Task: estimate the DFT (PBEsol) result for BiGaO3(001) surface in P21/c (11.3 Å thick layer).
Answer: ionization energy 5.81 eV

Task: estimate the r2SCAN meta-GGA result for layered perovskite dipotassium tetrafluorozincate(001) surface (13.0 Å thick layer).
Answer: specific surface energy 0.23 J m-2

Task: estimate the MACE-MPA-0 (machine-learned potential) result for a neutral Hf vacancy (site 3 of 3) in Hf3Ta4NbC8 in Cm (48-atom cell, from the pure elements).
Answer: formation energy E_f 5.89 eV

Task: estimate the r2SCAN meta-GGA result for substitutional Cd on the Zn site (Cd_Zn) in Zn2TiO4 (dizinc titanate) in Fd-3m (1 of 8 replaced).
Answer: lattice constant a 8.508 angstrom, ⟨dNN⟩ (dopant site, 6-fold coordination) 2.241 angstrom and lattice volume change on a per-atom basis 2.585 %

Task: estimate the PET-OMat-S (machine-learned potential) result for Ti4Ru in R-3m (remark: without LO-TO splitting).
Answer: ω_max(Γ) 257 cm⁻¹

Q: What does HSE06+D3(BJ) give for substitutional Cl on the Se site (Cl_Se) (site 2 of 3) in V2Sn2S5Se3 in Pm (1 of 6 replaced)?
A: The net spin magnetic moment per cell is 5 Bohr magnetons and the largest single-site spin moment (m_max) is 1.560 Bohr magnetons.

Q: What does MS0 give for SrCaNI(11-20) surface in R-3m (9.6 Å thick layer)?
A: The ionization energy is 3.29 eV.

Q: What does r²SCAN+D4+SOC give for the (110) surface of BaSiF6 (barium fluosilicate) in Fm-3m (12.1 Å thick layer)?
A: The computed band gap Eg is 6.06 eV.

Q: What does PBEsol+DMFT give for CoPtNi2 in I4/mmm?
A: The computed band gap Eg is 0.00 eV.

Task: estimate the r2SCAN meta-GGA result for In3Ga3P2Sb2As2 in C2.
Answer: hole eff. mass (directional harmonic avg.) 0.075 m_0 and mixing energy relative to In3Ga3P2Sb4 and In3Ga3P2As4 in the C222 structure 7.673 meV atom⁻¹

Q: What does DFT-LDA give for ScAgP2Se6 in P-31c?
A: The computed minimum direct band gap is 1.562 eV.

Task: estimate the HSEsol result for the (110) surface of Pb4GeTe5 in I4 (14.2 Å film).
Answer: ionization energy 4.85 eV

Q: What does HSE06 hybrid DFT give for In2AlSb3(100) surface in Cmc21 (8.9 Å thick layer)?
A: The mean density of states in a window of roughly ±0.2 eV centred on EF is 0.276 states/eV per atom.

Q: What does WC give for TiWSi4(100) surface in C2/m (13.6 Å thick layer)?
A: The WF is 4.47 eV.

Q: What does HSE06 hybrid DFT give for neutral Te on the Ga site (Te_Ga) (site 1 of 2) in In5Ga3Te8 in I4/mmm (32-atom simulation cell, with respect to the elemental phases) (remark: doubtful: it includes the strain energy of another functional's geometry)?
A: The formation energy E_f is 0.67 eV.

Q: What does HISS give for a sheet of Zr3S5Te in P31m (3-layer-thick film)?
A: The conduction band minimum below the vacuum level is 5.05 eV.

Q: What does DFT (PBEsol) give for Cs2K2Mg4SbAs3 in I4mm?
A: The polycrystalline longitudinal elastic wave velocity vl is 3.325 km s⁻¹, the isotropic aggregate VS is 1.957 km s⁻¹ and the Debye temperature from elastic constants is 207.7 K.

Q: What does DFT (PBEsol) give for Ti2TaSb in P4/mmm?
A: The K0 is 149 GPa.

Task: estimate the r²SCAN+D3(BJ)-ATM result for substitutional Ta on the Hf site (Ta_Hf) (site 2 of 3) in Hf3S4Te2 in P3m1 (1 of 12 replaced).
Answer: substitution energy 2.60 eV

Task: estimate the r2SCAN meta-GGA result for ZrCo4Cu in F-43m.
Answer: lattice constant a 6.735 angstrom

Task: estimate the r2SCAN meta-GGA result for substitutional Zn on the Fe site (Zn_Fe) in CaIrFeGe2 in I-4m2 (1 of 5 replaced).
Answer: substitution energy 0.00 eV

Task: estimate the HSEsol+SOC result for RbMgIrCl6(11-20) surface in P312 (9.4 Å thick layer).
Answer: ionization energy 7.02 eV

Q: What does HISS give for Mn substituting for Sn in CaSnO3 in R-3 (1 in 6)?
A: The computed width of the largest electronic gap close to EF is 4.687 eV, the computed energy of the lowest unoccupied state relative to the highest occupied state is 4.687 eV, the net spin magnetic moment per cell is 3 Bohr magnetons and the largest single-site spin moment (m_max) is 2.862 Bohr magnetons.
Experimentally, undoped CaSnO3 (R-3) has a band gap of 4.4 eV (powder, optical absorption).

Q: What does r2SCAN meta-GGA give for substitutional Ge on the Ni site (Ge_Ni) (next to 4 Co, 4 Ni and 4 Pd) in FeCo2PdNi4 in P-4m2 (1 of 16 replaced)?
A: The lattice constant a is 3.616 angstrom, the cell parameter along the c axis is 7.021 angstrom, the ⟨dNN⟩ (dopant site, 12-fold coordination) is 2.592 angstrom and the lattice volume change on a per-atom basis is 0.760 %.